Calculated properties

PBEsol run on tetragonal Y4SiAs2Se (I-4m2, tetragonal) finished: density of states within about 0.2 eV of the Fermi energy = 0.169 states/eV per atom, Voigt–Reuss–Hill shear modulus = 51.20 GPa, E_Hill = 126.8 GPa, elastic stiffness constant C11 = 197.6 GPa, elastic stiffness constant C12 = 22.39 GPa, elastic stiffness constant C13 = 22.23 GPa
MS-PBEl run on cubic Ti-Mo-Ni-Rh compound Ti8Mo4Ni3Rh (Pm-3m, cubic) (remark: doubtful: it includes the strain energy of another functional's geometry) finished: alloy formation enthalpy from the Fm-3m parent compounds Ti2MoNi and Ti2MoRh = -4.628 meV atom⁻¹
PET-OMAD-S (machine-learned potential) run on HfTa3Si2 (Fmm2) finished: cell volume per atom = 16.3 Å3/atom
r2SCAN run on Y6GaAs2, (10-10) film, about 14 Å thick (on the ordered crystal's own axes), with Lu for the outermost Y finished: electron work function = 3.03 eV
r2SCAN run on orthorhombic Zn3CdSTe3 (Pmm2, orthorhombic), neutral S-on-Te antisite defect (next to 1 Cd and 3 Zn), 32 atoms per supercell finished: average outward relaxation of the first-neighbor shell around the defect = -0.225 Å, maximum change in position of a host atom = 0.251 Å
LDA run on SrCa2Au (P4mm) finished: density of states within about 0.2 eV of the Fermi energy = 0.866 states/eV per atom, Fermi-surface average of v_F = 3.633 10⁵ m/s
r2SCAN run on orthorhombic Ca-Cu-Bi compound CaCuBi (Pnma, orthorhombic), (0 1 0) surface plane, 9.2 Å thick finished: ionization energy = 3.62 eV
HSE06 run on Co3PdNi2 (P4/mmm), (101) surface, 4.9 Å film finished: density of states within about 0.2 eV of the Fermi energy = 0.241 states/eV per atom, near-E_F spin polarization = -9.03 %, maximum site-projected spin moment = 2.244 μ_B
r²SCAN+D3(BJ) run on CuC2NH2Br (P-1) finished: cell volume per atom = 13.3 Å3/atom [experiment: volume 13.89 Å³/atom (120 K, diffraction)]
MACE-MPA-0 (machine-learned potential) run on rhombohedral Ti-Au-Zn compound TiAu3Zn3 (R-3, rhombohedral) finished: elastic stiffness constant C44 = 26.22 GPa, Poisson's ratio (Voigt–Reuss–Hill average) = 0.391, longitudinal sound speed in the polycrystalline material = 3.386 km s⁻¹, transverse wave speed c_T in a polycrystalline solid = 1.435 km s⁻¹, elastic Debye temperature θ_D = 186.4 K
PBEsol run on ZrAuIn (P63mc), (11-20) surface, 11.4 Å film finished: density of states within about 0.2 eV of the Fermi energy = 0.881 states/eV per atom
PBEsol run on Ta3W2Mo (P3m1), (11-20) surface, 9.1 Å film finished: electron work function = 4.79 eV